Computed values

compound  symmetry  case  functional  remark  result  expt.
Ga<sub>5</sub>Y<sub>3</sub>O<sub>12</sub>  Ia-3d  -  B3LYP  -  T<sub>Debye</sub> 574 K  Debye temperature = 584 K (garnet, single crystal, from elastic constants, from measured elastic constants, Brillouin scattering)
Rh2Si  Pnma  -  r2SCAN  -  volume 13.2 Å^3/atom  -
gupeiite (Fe<sub>3</sub>Si)  -  -  HSEsol  -  volume 11.4 Å^3/atom  volume = 11.24 Å³/atom (diffraction)
Lu<sub>5</sub>Si<sub>3</sub>  P6<sub>3</sub>/mcm  -  BLYP  -  ΔE<sub>f</sub> -0.59 eV/atom  -
fluorite-type SrCl2  Fm-3m  -  PBE  -  ΔE<sub>f</sub> -2.54 eV/atom  formation enthalpy = -828.4 kJ/mol (298 K)
spinel ZnCr2S4  Fd-3m  -  OFR2  -  elastic modulus C<sub>33</sub> 145 GPa; elastic modulus C<sub>44</sub> 49.0 GPa; elastic modulus C<sub>66</sub> 49.0 GPa  -
NbS<sub>2</sub>Cl<sub>2</sub>  C2/m  r2SCAN+rVV10 optimized structure  QSGW  -  calculated min. direct gap 3.38 eV  -
FeOCl  Pmmn  -  PBEsol  -  local spin moment on Fe 3.30 μB  -
RTA (RbTiO<sub>5</sub>As)  -  -  PBE0  -  ΔE<sub>f</sub> -2.25 eV/atom  -
ZnSc2S4  Fd-3m  -  optB88-vdW  -  ΔE<sub>f</sub> -1.75 eV/atom  -
NaCl-type UN  -  -  rVV10  -  volume 14.9 Å^3/atom  volume = 14.56 Å³/atom (diffraction)
alpha-WB  -  -  vdW-DF-cx  -  ΔE<sub>f</sub> -0.40 eV/atom  formation enthalpy = -63 kJ/mol, or -0.326 eV/atom (α, tetragonal Bg α-MoB-type, 298 K)
Rb<sub>3</sub>Ti<sub>3</sub>O<sub>20</sub>P<sub>5</sub>  Pca2<sub>1</sub>  using the r²SCAN-relaxed structure  r²SCANh  -  calculated bandgap energy 3.97 eV  band gap = 3.54 eV (orthorhombic, UV-Vis diffuse reflectance)
rock-salt NbC  Fm-3m  -  revPBE  -  K<sub>0</sub> 294 GPa  bulk modulus = 300 GPa (ultrasonic)
Tl2Hg3Se4  C2/c  on the r2SCAN+rVV10 structure  QSGW with the vertex  -  calculated min. direct gap 2.12 eV  optical gap = 1.57 eV (at an unstated temperature)
zinc-blende CuBr  -  -  rev-vdW-DF2  -  unit-cell edge length a 5.676 Å  a = 5.691 Å (sphalerite, 298 K)
alpha-GeTe  -  -  SCAN  -  ΔE<sub>f</sub> -0.04 eV/atom  formation enthalpy = -49.6 kJ/mol, or -0.257 eV per atom (at 298 K)
rock-salt AgF  -  -  vdW-DF2  -  frequency of the q = 0 transverse optical mode 158 1/cm  zone-centre TO phonon = 176 cm⁻¹ (low temperature)
Na<sub>2</sub>B<sub>8</sub>O<sub>13</sub>  P2<sub>1</sub>/c  -  RPBE  it relaxed far from the starting structure  unit-cell edge length a 8.837 Å; cell length b 18.352 Å; cell length c 6.771 Å; interaxial angle β 93.03 degrees  -
BaZnOS  Cmcm  -  optB88-vdW  -  volume 19.6 Å^3/atom  volume = 19.47 Å³/atom (240 K, diffraction)
PbBi2S4  Pnma  -  B3LYP  it relaxed far from the starting structure  calculated min. direct gap 2.20 eV  -
BaDy2CuO5  Pnma  on the r2SCAN+D4 structure  PBEsol+U  on the structure from r²SCAN+D4, of the electrons alone, at long wavelengths  refractive index n 2.29; optical anisotropy Δn 0.168  -
TaPbSe<sub>2</sub>  P-6m2  -  r²SCAN+rVV10  -  energy of cohesion 4.98 eV/atom  -
Cu<sub>2</sub>Sc  I4/mmm  -  B3LYP  -  ΔE<sub>f</sub> -0.32 eV/atom  -